{"compound": "rhombohedral Ca2Mg4NiS7", "space_group": "R-3m", "method": "r²SCAN", "bulk modulus B [GPa]": 77}
{"compound": "rhombohedral HfTi4Mn2", "space_group": "R-3m", "method": "r²SCAN", "bulk modulus B [GPa]": 101}
{"compound": "CsCuHfS3", "space_group": "P21/m", "method": "r²SCAN", "bulk modulus B [GPa]": 41}
{"compound": "orthorhombic V2Pd4Au3", "space_group": "Immm", "method": "r²SCAN", "bulk modulus B [GPa]": 165}
{"compound": "Mn4CoGe", "space_group": "Cmmm", "method": "r²SCAN", "bulk modulus B [GPa]": 110}
{"compound": "SrScZrAs3", "space_group": "P21/m", "method": "r²SCAN", "bulk modulus B [GPa]": 77}
{"compound": "tetragonal BeSO4", "space_group": "I-4", "method": "r²SCAN", "bulk modulus B [GPa]": 36}
{"compound": "AgFe2SnC2O4F12", "space_group": "C2/m", "method": "r2SCAN+rVV10", "bulk modulus B [GPa]": 46}
{"compound": "orthorhombic CuCo2O4", "space_group": "Imma", "method": "r2SCAN+U", "bulk modulus B [GPa]": 204}
{"compound": "monoclinic Co2SiB", "space_group": "P2_1", "method": "r²SCAN", "bulk modulus B [GPa]": 246}
{"compound": "cubic Ir6In2B", "space_group": "Fm-3m", "method": "r²SCAN", "bulk modulus B [GPa]": 270}
{"compound": "hexagonal CrRu3", "space_group": "P6_3/mmc", "method": "r²SCAN", "bulk modulus B [GPa]": 243}
{"compound": "cubic NaCdBi", "space_group": "F-43m", "method": "r2SCAN+rVV10", "bulk modulus B [GPa]": 34}
{"compound": "cubic SrPtH3", "space_group": "Pm-3m", "method": "r²SCAN", "bulk modulus B [GPa]": 103}
{"compound": "ZrTiVMn3", "space_group": "P63mc", "method": "GGA-PBEsol", "bulk modulus B [GPa]": 207}
{"compound": "hexagonal Cr2GaC", "space_group": "P6_3/mmc", "method": "r²SCAN", "bulk modulus B [GPa]": 143, "expt.": "bulk modulus = 188 GPa (powder, synchrotron XRD in a diamond anvil cell to 50 GPa)"}
{"compound": "tetragonal Ag2MgSiS4", "space_group": "I-42m", "method": "r²SCAN", "bulk modulus B [GPa]": 64}
{"compound": "triclinic Ta2NbO8", "space_group": "P-1", "method": "r²SCAN", "bulk modulus B [GPa]": 192}
{"compound": "hexagonal ScNbFe3Ge", "space_group": "P6_3mc", "method": "r²SCAN", "bulk modulus B [GPa]": 142}
{"compound": "monoclinic V2O5", "space_group": "C2/c", "method": "r2SCAN+rVV10", "bulk modulus B [GPa]": 37, "expt.": "V2O5 (Pmmn): bulk modulus = 50 GPa"}
{"compound": "trigonal Li2Ti3Sb2Te2", "space_group": "P-3m1", "method": "r²SCAN", "bulk modulus B [GPa]": 55}
{"compound": "rhombohedral Co8AlSi4", "space_group": "R-3m", "method": "GGA-PBEsol", "bulk modulus B [GPa]": 234}
{"compound": "tetragonal MnTi25O52", "space_group": "I-4", "method": "r2SCAN+U", "bulk modulus B [GPa]": 196}
{"compound": "cubic Pt4Ga7", "space_group": "Fd-3m", "method": "r²SCAN", "bulk modulus B [GPa]": 120}
{"compound": "TcMn4Os5", "space_group": "P4/mmm", "method": "r²SCAN", "bulk modulus B [GPa]": 247}
{"compound": "rhombohedral Ta6Co6Si", "space_group": "R-3m", "method": "r²SCAN", "bulk modulus B [GPa]": 212}
{"compound": "monoclinic Ti8C4N3", "space_group": "C2/m", "method": "r²SCAN", "bulk modulus B [GPa]": 250}
{"compound": "orthorhombic Mn7SiO16", "space_group": "Cmmm", "method": "r2SCAN+U", "bulk modulus B [GPa]": 258}
{"compound": "rhombohedral Ti7V6N13", "space_group": "R-3", "method": "r²SCAN", "bulk modulus B [GPa]": 277}
{"compound": "orthorhombic SrCd2O3", "space_group": "Cmcm", "method": "r²SCAN", "bulk modulus B [GPa]": 98}
{"compound": "cubic Mn3NiC", "space_group": "Pm-3m", "method": "r²SCAN", "bulk modulus B [GPa]": 128}
{"compound": "monoclinic Hf2Se3", "space_group": "Cc", "method": "r²SCAN", "bulk modulus B [GPa]": 74}